Compound, Symmetry, Case, Method, Result, experimental value
zinc-blende gallium arsenide, F-43m, +3% uniaxial strain parallel to [001], DFT-PBEsol, density 5.157 g/cm³; mean distance to the nearest neighbour 2.474 Å; shortest distance from As to its first shell of neighbours 2.474 Å; longest distance from As to its first shell of neighbours 2.474 Å; mean transverse strain -0.903 %, "unstrained GaAs (zincblende, F-43m): density 5.316 g/cm³ (300 K)"
cubic tin telluride, -, -, DFT-PBEsol, density 6.573 g/cm³; mean distance to the nearest neighbour 3.145 Å; lattice constant a 6.290 Å; mean distance from the Sn site to its 6 nearest neighbours 3.145 Å, "density 6.451 g/cm³ (cubic, single crystal, 250 K), a = 6.304 Å (NaCl structure)"
Al₄NAs₃, I-42m, -, DFT-PBEsol, density 3.811 g/cm³; mean distance to the nearest neighbour 2.137 Å; lattice constant a 5.365 Å; lattice constant c 10.49 Å; mean distance from the N site to its 4 nearest neighbours 1.950 Å, -
TlSbO3, R-3, -, DFT-PBEsol, density 6.995 g/cm³; mean distance to the nearest neighbour 2.115 Å; lattice constant a 5.356 Å; mean distance from the Tl site to its 6 nearest neighbours 3.080 Å, "a = 5.315, c = 21.514 Å (powder, X-ray diffraction)"
Nb₄Si₂CN, P-3m1, -, DFT-PBEsol, density 6.959 g/cm³; mean distance to the nearest neighbour 2.297 Å; lattice constant a 3.191 Å; lattice constant c 12.28 Å; mean distance from the Si site to its 12 nearest neighbours 2.920 Å, -
fluorite-type cobalt disilicide, -, -1% uniaxial strain parallel to [110], DFT-PBEsol, density 5.118 g/cm³; mean distance to the nearest neighbour 2.295 Å; shortest distance from Si to its first shell of neighbours 2.295 Å; longest distance from Si to its first shell of neighbours 2.301 Å; mean transverse strain 0.332 %, "unstrained CoSi2 (cubic, Fm-3m): density 4.954 g/cm³"
VCr, Pm-3m, -, DFT-PBEsol, density 7.173 g/cm³; mean distance to the nearest neighbour 2.492 Å; mean distance from V to its 8 nearest neighbours 2.492 Å; mean distance from Cr to its 8 nearest neighbours 2.492 Å, -
lithium arsenide (Li₃As), Fm-3m, -, DFT-PBEsol, density 2.833 g/cm³; mean distance to the nearest neighbour 2.632 Å; lattice constant a 6.078 Å; mean distance from the As site to its 8 nearest neighbours 2.632 Å, a = 6.214 Å (powder X-ray diffraction); Li3As (P63/mmc): density 2.45 g/cm³ (X-ray density)